Simulation summary

[DD-RSH-CAM] chalcopyrite AgAlS2 [I-42d], +1.5% shear deformation between [110] and [001]: calculated lowest direct band-gap energy E_dir = 3.693 eV; vs lab value: AgAlS2 (I-42d): band gap = 3.19 eV (the energy of the direct band-edge exciton, at 300 K, by thermoreflectance spectroscopy, on a single crystal)
[HSE06 hybrid DFT] NaNCO [Cmcm]: calculated lowest direct band-gap energy E_dir = 6.318 eV
[HSE06 hybrid DFT] Sc3GaAl2N6 [Cm], -1.6% uniaxial strain along [001]: calculated lowest direct band-gap energy E_dir = 3.867 eV
[r2SCAN+D3(BJ)] C20H12As4S4 [C2/c]: calculated lowest direct band-gap energy E_dir = 1.164 eV
[B3LYP] Al6N2P3As [P3m1], at 2 GPa: calculated lowest direct band-gap energy E_dir = 0.745 eV
[AM05] Li3NbO4 [I-42m]: calculated lowest direct band-gap energy E_dir = 5.314 eV
[HSE06 hybrid DFT] Cu2AlBO4 [I-4]: calculated lowest direct band-gap energy E_dir = 2.303 eV
[HSE06 hybrid DFT] Ga6AlP6As [R3m], P = 3 GPa: calculated lowest direct band-gap energy E_dir = 2.396 eV